Task: estimate the DD-RSH-CAM result for Li2AgBiS4 (space group I-42m).
Answer: calculated direct gap E_g,dir 1.527 eV

Task: estimate the GGA-PBEsol result for monoclinic MgCa3C6 (space group #6).
Answer: electron effective mass 0.83 mₑ

Task: estimate the r2SCAN+D3(BJ) result for trigonal RaP2O6 (space group #162) (with the lattice vectors of RaAs2O6).
Answer: lowest zone-center optical phonon frequency (negative if imaginary) 80.25 cm⁻¹, orientationally averaged electronic relative permittivity ε_r,∞ 3.190, static refractive index n(0) averaged over directions 1.786 and birefringence (n_e − n_o) -0.084

Q: What does r²SCAN give for triclinic ordered AgTe0.25S1.75 (space group #1) (biaxially strained by +2.4% in the (001) plane)?
A: The maximum distance from Te to its first-shell neighbors is 2.407 Å and the ε_zz (z normal to the (001) plane) is -2.065 %.

Task: estimate the HSE result for orthorhombic Ta2TiC2 (space group #71).
Answer: heat of formation -0.8 eV atom⁻¹

Q: What does HSE give for rhombohedral Al2GaIn2N5 (space group #160) (uniaxial strain ε = +2% along [1-100])?
A: The calculated direct gap E_g,dir is 1.871 eV.

Task: estimate the GGA-PBEsol result for rhombohedral Al4Cu (space group #166).
Answer: V/N 15 Å^3/atom

Task: estimate the DD-RSH-CAM result for Cu2B2S3Se (space group C2) (+2% biaxial strain in the (001) plane).
Answer: calculated direct gap E_g,dir 2.998 eV

Task: estimate the SCAN+rVV10 result for trigonal Zn2Au2LaMg (space group #164).
Answer: heat of formation -0.7 eV atom⁻¹

Q: What does BEEF-vdW give for CdZn2HgSeTe3 (space group Cm) (+2% biaxial strain in the (001) plane) (remark: without LO-TO splitting)?
A: The ω_max(Γ) is 166 cm⁻¹.

Task: estimate the HSE03 result for CoNiAs (space group P4/nmm) (remark: doubtful: the average over energy may be far from the value at the Fermi level itself, and can even change the other way).
Answer: density of states N(E) averaged over approximately E_F ± 0.4 eV 0.253 states/eV per atom

Q: What does LAK give for HfTiSi2 (space group Pmn21) (remark: doubtful: it includes the strain energy of another functional's geometry)?
A: The heat of formation is -0.7 eV atom⁻¹.

Task: estimate the PET-OMat-S (machine-learned potential) result for LiScSn2O6 (space group R3) (+2.4% uniaxial strain along [0001]).
Answer: total energy per atom referenced to zero strain 3.725 meV per atom and applied uniaxial stress (σ > 0 for tension) 4.163 GPa

Q: What does HSE give for antiperovskite MgCo3C (space group #221) (remark: doubtful)?
A: The heat of formation is 0.1 eV atom⁻¹.

Task: estimate the PET-OMAD-S (machine-learned potential) result for Al7P2AsSb4 (space group R3m) (remark: without LO-TO splitting).
Answer: ω_max(Γ) 415 cm⁻¹

Q: What does EAM (force field) give for AgTi4 (space group I4/mmm)?
A: The V/N is 18 Å^3/atom.

Task: estimate the GGA-PBEsol result for BaCaMgTe3 (space group Cmcm).
Answer: V/N 33 Å^3/atom

Q: What does r2SCAN+rVV10 give for trigonal WTaSe2Te2 (space group #156)?
A: The calculated density is 9.019 g/cm³, the average distance from each atom to its closest neighbor is 2.631 Å, the unit-cell edge length a is 3.493 Å, the cell length c is 13.56 Å and the average Ta-site bond length (6 nearest neighbors) is 2.679 Å.

Q: What does PET-OMat-S (machine-learned potential) give for orthorhombic Al2Ga3AsSb4 (space group #44) (under uniaxial strain of +1.5% in the [010] direction, other dimensions fixed)?
A: The total energy per atom referenced to zero strain is 1.814 meV per atom and the applied uniaxial stress (σ > 0 for tension) is 1.335 GPa.

Task: estimate the HSE result for In2AlGaB2P6 (space group P1).
Answer: calculated E_g 1.2 eV

Q: What does PET-OMat-S (machine-learned potential) give for B19 PtTi (uniaxial strain ε = +1.5% along [001])?
A: The V/N is 16 Å^3/atom.
In the lab, unstrained PtTi (Pm-3m) shows a volume of 16.26 Å³/atom (diffraction).

Task: estimate the LDA (VWN) result for tetragonal GaAg3Eu (space group #107).
Answer: magnetic moment 1.4 Bohr magnetons per atom

Q: What does vdW-DF-cx give for Ga4NP2As (space group I-42m) (+5.4% shear strain between [110] and [001])?
A: The calculated direct gap E_g,dir is 0.529 eV.

Q: What does rVV10 give for monoclinic PS2 (space group #5)?
A: The lowest zone-center optical phonon frequency (negative if imaginary) is 35.20 cm⁻¹.

Q: What does CAM-B3LYP+SOC give for orthorhombic Al3GaSb2Bi2 (space group #42) (uniaxial strain ε = -3% along [010])?
A: The calculated E_g is 2.4 eV.

Q: What does r2SCAN+D3(BJ) give for hexagonal ZrS2 (space group #186) (biaxially strained by -4.5% in the (0001) plane, cell otherwise fixed) (remark: without LO-TO splitting)?
A: The ω_max(Γ) is 391 cm⁻¹.
Experimentally, unstrained ZrS2 (P-3m1) has a highest zone-centre phonon of 335 cm⁻¹ (Raman at room temperature).

Q: What does GGA-PBEsol give for cubic Al4TaHf (space group #216) (with the lattice vectors of HfZrAl4)?
A: The electron-phonon resistivity at 300 K is 28 μΩ·cm.

Q: What does HSE give for rhombohedral SrSiO3 (space group #148) (remark: without LO-TO splitting)?
A: The ω_max(Γ) is 803 cm⁻¹.

Q: What does HSE give for HfZr3B4 (space group Cm)?
A: The calculated E_g is 0.0 eV.

Q: What does DFT-LDA give for Ni2Cu2Al (space group I4/mmm)?
A: The density of states N(E) averaged over approximately E_F ± 0.2 eV is 0.428 states/eV per atom.

Q: What does rVV10 give for rhombohedral Bi2S2Se (space group #166)?
A: The electron effective mass is 0.16 mₑ.

Task: estimate the GAM result for cubic CuPdMgGe (space group #216) (remark: without LO-TO splitting).
Answer: ω_max(Γ) 290 cm⁻¹